- BaCaBiBr (space group R-3m), -3% [1-100] uniaxial strain: DFT-r2SCAN (remark: doubtful) average electron effective mass 0.68 mₑ
- HfZrTiNi4As3P (space group Pm), biaxially strained by -1% in the (001) plane: DFT-PBEsol (remark: doubtful: the average over energy may be far from the value at the Fermi level itself, and can even change the other way) DOS within ~0.4 eV of EF 0.406 states/eV per atom
- Ag2CuAl3 (space group P3m1): vdW-DF computed band gap Eg 0.00 eV
- Kr (space group P63/mmc), +2% uniaxial strain along [1-100]: DFT-r2SCAN (remark: doubtful) direction-averaged hole mass mh (harmonic mean) 3.188 mₑ
- C2HgN2 (space group I-42d), 6 GPa: MN12-SX computed direct gap Eg,dir 6.027 eV
- LaPdPb2 (space group Cmcm): DFT-HSE06 computed band gap Eg 0.00 eV
- Nb3ZnIn2 (space group P4/mmm), at 12 GPa: DFT-r2SCAN lattice constant a 2.862 Å, lattice parameter c 12.43 Å, ρ 9.359 g/cm3, mean distance to the closest neighbouring atom 2.794 Å, d_min(Zn–first shell) 2.726 Å, d_max from Zn to its first coordination shell 2.862 Å
- La2Cu2Ag (space group Immm): DFT-PBEsol DOS within ~0.2 eV of EF 0.674 states/eV per atom
- Cs2PtAs2 (space group Cmcm): DFT-r2SCAN E_form -0.66 eV per atom
- C4H5F2NO2 (space group P21/c), 4.5 GPa: HSE06+D3(BJ) computed band gap Eg 7.24 eV
- Ag3Pd5 (space group C2/m), ordering with C2/m symmetry, 46% of pairs unlike: MACE-MPA-0 (machine-learned potential) E_form -0.03 eV per atom
- BAl4PSb4 (space group R3m): DFT-PBEsol average volume per atom 25.2 Å^3/atom
- SbPOCl8 (space group Pnma), 0.5 GPa: r2SCAN+rVV10 computed band gap Eg 2.33 eV
- Zr8Ru3Pd (space group P4/mmm), with the lattice vectors of Ti8Ru3Pd: DFT-PBEsol mean distance to the closest neighbouring atom 2.645 Å, avg. NN distance at the Zr site (14 neighbors) 2.875 Å
- CaScZn2Ge2 (space group P-3m1): DFT-PBEsol average volume per atom 19.0 Å^3/atom
- Co3Pd (space group P63/mmc), spin-paired calculation: DFT-r2SCAN DOS within ~0.2 eV of EF 3.104 states/eV per atom, energy relative to the ferromagnetically initialized state 757.0 meV per Co atom
- LiHfPtGa (space group F-43m): DFT (LDA) average volume per atom 14.8 Å^3/atom
- Ru7Pt (space group Fmm2), -2% [010] uniaxial strain: DFT-r2SCAN lattice constant a 5.460 Å, length of lattice vector b 8.427 Å, lattice parameter c 9.464 Å, ρ 13.77 g/cm3, mean distance to the closest neighbouring atom 2.618 Å, d_min(Ru–first shell) 2.613 Å
- WPd6Ga (space group P4/mmm), biaxially strained by -2% in the (100) plane: DFT-r2SCAN lattice parameter c 7.685 Å, ρ 12.73 g/cm3, mean distance to the closest neighbouring atom 2.695 Å, d_min(Pd–first shell) 2.678 Å, d_max from Pd to its first coordination shell 2.792 Å, (100) out-of-plane strain 2.215 %
- Ga2B5As2Sb5 (space group R3m): PET-OMat-S (machine-learned potential) compression modulus 80 GPa
- Fe2CoGe (space group P4/mmm): DFT-PBEsol (remark: without LO-TO splitting) highest optical phonon frequency at Γ 293 1/cm
- Bi3CuSiSe7 (space group P63): DFT-r2SCAN average electron effective mass 0.30 mₑ
- ZrTiO4 (space group P-421m), +1% [001] uniaxial strain: TASK computed band gap Eg 3.13 eV; vs experimental value: unstrained ZrTiO4 (alloy, Pbcn): band gap 3.65 eV (diffuse reflectance at room temperature)
- Pb3Nb2TiO9 (space group P-3m1), on the lattice of Ba3Nb2TiO9: DFT-r2SCAN DOS within ~0.4 eV of EF 0.322 states/eV per atom, arithmetic mean of the Voigt and Reuss shear moduli 54.43 GPa, aggregate Young's modulus Y (VRH) 146.4 GPa, elastic stiffness coefficient c11 226.6 GPa, elastic stiffness coefficient c12 123.7 GPa, elastic stiffness coefficient c13 125.3 GPa
- Pb2Li2STeF2 (space group P4mm): DFT-HSE06 computed direct gap Eg,dir 2.034 eV, median ħω of optical transitions 5.430 eV
- C6H5FN2 (space group P-1): r2SCAN+D3(BJ) (remark: doubtful) direction-averaged hole mass mh (harmonic mean) 4.388 mₑ
- AlSbSe2Te (space group P3m1): r2SCAN+D3(BJ) DOS within ~0.2 eV of EF 0.031 states/eV per atom, arithmetic mean of the Voigt and Reuss shear moduli 19.06 GPa, aggregate Young's modulus Y (VRH) 49.01 GPa, elastic stiffness coefficient c11 87.69 GPa, elastic stiffness coefficient c12 35.36 GPa, elastic stiffness coefficient c13 15.51 GPa
- Hf2Ta2SSe7 (space group P3m1): r2SCAN+D3(BJ) average volume per atom 23.2 Å^3/atom
- SnSi5 (space group R32), with the lattice vectors of GeSi5: GFN1-xTB (tight binding) compression modulus 96 GPa
- CaSiF6 (space group R-3), +2% [0001] uniaxial strain: DFT-HSE06 photon energy at which the absorption coefficient reaches 10 μm⁻¹ 10.97 eV, reflectance at 589 nm 1.702 %, n at 589 nm 1.300, optical extinction coefficient at a wavelength of 589 nm 0.000, n at 193 nm 1.337, optical extinction coefficient at a wavelength of 193 nm 0.000
- Ca3Sc3Sn2TaO14 (space group P321): SevenNet-l3i5 (machine-learned potential) average volume per atom 14.4 Å^3/atom
- LaNi4Ag (space group F-43m): DFT-PBEsol lowest optical phonon frequency at Γ (imaginary shown as negative) 109.0 1/cm